ZrSnPt3Se10 (P3m1), (0001) biaxial strain, ε = +1.6% / HSE06+D3(BJ) / electronic density of states near the Fermi level (within about 0.4 eV): 0.106 states/eV per atom / strain energy: 6.224 meV per atom / mean in-plane stress σ_∥ (positive = tensile): 2.908 GPa
TiRhCuSn (F-43m) / PET-MAD-S 1.6 (machine-learned potential) (remark: doubtful: the cell is unstable against strain in DFT) / G_VRH: 39.63 GPa / E_VRH: 109.5 GPa / C11: 184.3 GPa / C12: 138.7 GPa / C44: 57.44 GPa / isotropic Poisson ratio (VRH): 0.381
C2H6Se6 (P2_1/c), -1% strain applied along the [010] axis / r2SCAN+D3(BJ) / effective mass of electrons: 1.42 m0
C12H12Br2Cl2CuN2 (P-1) / HSE06+D3 / maximum first-shell H–neighbour separation r_max: 1.093 angstrom
SrCd2As2 (P-3m1) / LDA / bulk modulus B_0: 60 GPa
Fe5Pt4Mn (P4/mmm) / LDA (remark: doubtful) / net spin moment: 1.23 μB per atom
Tl3SeO3F3 (R3), on the lattice of Tl3TeO3F3 / GGA-PBEsol / absorption edge at α = 10 μm⁻¹: 2.257 eV / reflectance at 589 nm: 18.70 % / n(589 nm): 2.462 / extinction coefficient at 589 nm: 0.358 / n(193 nm): 2.146 / extinction coefficient at 193 nm: 1.160
cotunnite (PbCl2) / HSE / calculated band gap: 4.80 eV; vs measured: band gap = 4.86 eV (probably a direct gap, at an unstated temperature, from optical spectra, on microcrystals embedded in NaCl)
ZnSnP2 (Aem2) / HSE / calculated band gap: 1.31 eV; vs measured: ZnSnP2 (chalcopyrite, I-42d): band gap = 1.45 eV (300 K, direct, undoped)
Mn6GaGe (P4/mmm), +1% biaxial strain in the (100) plane / HSEsol / net spin moment: 1.00 μB per atom
K3NaAu2As2 (Pm) / B3LYP / calculated min. direct gap: 1.920 eV
Cu5Al3 (P3m1) / GGA-PBEsol / formation energy from the elements: -0.01 eV/atom